With PBEsol, we obtain for Li₂BiSbS₄ (Pmma, #51) (at 1 GPa) a volume of 20 Å³ per atom.

With PBE, we obtain for In₂SiGeO₇ (Cm, #8) (+1.6% [001] uniaxial strain) (remark: doubtful) a mh* (harmonic average over directions) of 2.628 m₀.

As measured, unstrained CrTe (P63/mmc) has a saturation moment per atom of 1.25 μB. With PBE, we obtain for NiAs-type CrTe (biaxial ε∥ = +2%, (0001) plane) (remark: not the ground state) a net spin moment of 0.0 μB/atom.

Calculations on Ta2CN (C2/m) with r2SCAN yield an average distance from the Ta site to its 6 nearest neighbors of 2.223 Å.

Calculations on CsAsF₆ (R3̄, #148) with PBE0 yield a calculated smallest direct gap of 8.052 eV.

Calculations on CrVTe4 (P-6m2) with r²SCAN+rVV10 yield a calculated Eg of 0.0 eV.

With MACE-MPA-0 (machine-learned potential), we obtain for Co₂Cu (P3̄m1, #164) (biaxial ε∥ = +2%, (0001) plane) an E(ε) − E(0) of 10.51 meV per atom and a mean in-plane normal stress in the tension-positive convention of 7.084 GPa.

Calculations on half-Heusler LiMgBi (F-43m) with r2SCAN yield a G_VRH of 25.27 GPa, a polycrystalline Young's modulus (Hill) of 61.04 GPa, a single-crystal elastic constant C11 of 62.83 GPa, a single-crystal elastic constant C12 of 20.86 GPa and a single-crystal elastic constant C44 of 28.60 GPa.

Calculations on a two-dimensional crystal of CdMnCl₄ (ΔL/L0 = +2% along the in-plane direction orthogonal to a shortest lattice vector, other dimensions clamped) with PBEsol yield an average nearest-neighbour interatomic distance of 2.546 Å, a thickness d from the bottommost to the topmost atom of 2.803 Å, a shortest Cd–neighbor distance in the first coordination shell of 2.608 Å and a distance from Cd to its farthest first-shell neighbor of 2.652 Å.

Calculations on NaSmS₂ (R3̄m, #166) with PET-OMat-S (machine-learned potential) yield a volume of 24 Å³ per atom.

When HfSe2 (1T, P-3m1) is measured, the smallest direct gap is 2.02 eV (reflectivity). With r2SCAN, we obtain for HfSe2 (P42/nmc) a calculated smallest direct gap of 0.572 eV.

With PBE, we obtain for Cs2MnS2 (Ibam) (+2% uniaxial strain along [001]) a distance from S to its farthest first-shell neighbor of 2.462 Å and a mean ε_trans of -0.588 %.

With PBEsol, we obtain for Ta2Nb2V3N7 (C2/m) (+2.4% biaxial strain in the (001) plane) a volume of 10 Å³ per atom.

With EAM (force field), we obtain for CoNi (P4/mmm) (+0.75% biaxial strain in the (001) plane) an E(ε) − E(0) of 1.132 meV per atom and a mean in-plane normal stress in the tension-positive convention of 2.108 GPa.

With r²SCAN+D3(BJ)-ATM, we obtain for CdSn₂O₃ (C2/m, #12) (+2.4% [010] uniaxial strain) an effective mass of electrons of 0.50 m₀.

Calculations on W₃MoSe₈ (Pmm2, #25) (biaxial ε∥ = +1.5%, (010) plane) with optB88-vdW yield a mh* (harmonic average over directions) of 0.829 m₀.

With MACE-MPA-0 (machine-learned potential), we obtain for WNiAl₂ (Fm3̄m, #225) a G_VRH of 41.04 GPa, a polycrystalline Young's modulus (Hill) of 114.7 GPa, a single-crystal elastic constant C11 of 215.7 GPa, a single-crystal elastic constant C12 of 169.8 GPa, a single-crystal elastic constant C44 of 60.53 GPa and a Poisson's ratio (Hill) of 0.397.

Calculations on PbGe₂C (P3m1, #156) (at 1 GPa) with LDA yield a density of states within about 0.2 eV of the Fermi energy of 0.460 states/eV per atom.

With HSE06, we obtain for HfZrO₄ (Pc, #7) ((001) biaxial strain, ε∥ = -1.5%, ε⊥ = 0) a calculated smallest direct gap of 5.943 eV.

Calculations on Ag₂Cl (P3̄m1, #164) with LDA yield a volume of 17 Å³ per atom.

With AM05, we obtain for CoFe (Pm-3m) a Debye temperature from elastic wave velocities of 525.4 K.

With PET-OMat-S (machine-learned potential), we obtain for CuGaAl (R3̄m, #166) (remark: without LO-TO splitting) a top zone-centre optical mode of 272 cm-1.

Calculations on InGaAlSb₃ (P3m1, #156) with PBEsol yield a B0 of 48 GPa.

When unstrained BaH2Cu3V2O10 (C2/m) is measured, the volume is 11.64 Å³/atom (diffraction). Calculations on vesignieite (BaH₂Cu₃V₂O₁₀) (C2/m, #12) (biaxial ε∥ = +1%, (010) plane) with PBEsol yield a volume of 12 Å³ per atom.

With PBEsol, we obtain for ilmenite-type LiTaO3 (R-3) (remark: doubtful) an effective mass of electrons of 2.69 m₀.

With PBE, we obtain for MgLa₂WO₆ (R3̄, #148) (biaxial ε∥ = +2.4%, (112̄0) plane) a volume of 13 Å³ per atom.

With PET-OMAD-S (machine-learned potential), we obtain for Pb2HgS2Te (P3m1) an E_form of -0.3 eV per atom.

With optB88-vdW, we obtain for Nb₅O₁₂ (C2, #5) (remark: doubtful: the average over energy may be far from the value at the Fermi level itself, and can even change the other way) a density of states within about 0.4 eV of the Fermi energy of 0.264 states/eV per atom.

With TPSS, we obtain for NiGa₂S₄ (C2/m, #12) (under uniaxial strain of +1.5% in the [010] direction, other dimensions fixed) a largest local spin magnetic moment μ_spin of 1.236 μ_B.

Calculations on CdLaYO₄ (I4mm, #107) with PBE yield a mh* (harmonic average over directions) of 1.183 m₀.

With PBEsol+D3, we obtain for Ge₃Si₃N₈ (Imm2, #44) a mh* (harmonic average over directions) of 0.752 m₀.

Calculations on MgCdO2 (P3m1) with r2SCAN yield a B0 of 111 GPa.